* monoclinic Cu2 Li2 O3 (C2, monoclinic): DFT-r2SCAN cell volume per atom 9.2 A^3/atom
* monoclinic Ba1 F7 Fe1 Zn1 (P2$_1$/c, monoclinic): r2SCAN+U cell volume per atom 13.2 A^3/atom; vs lab value: volume 13.37 Å³/atom (293 K, diffraction)
* triclinic Cu1 Mo1 N4 Zr2 (P1, triclinic): DFT-r2SCAN cell volume per atom 12.3 A^3/atom
* monoclinic O7 Os1 Sb2 (Pc, monoclinic): r2SCAN+rVV10 cell volume per atom 12.0 A^3/atom
* tetragonal Al1 Fe4 Ge1 Si3 (P4mm, tetragonal): DFT-r2SCAN cell volume per atom 11.4 A^3/atom
* triclinic Cu1 Mo1 S6 Te2 (P1, triclinic): r2SCAN+rVV10 cell volume per atom 23.9 A^3/atom
* Pt2IrO6 (Pnnm): DFT-r2SCAN cell volume per atom 10.7 A^3/atom
* Fe3Ni2CuSi12 (P4/mmm): DFT-r2SCAN cell volume per atom 12.9 A^3/atom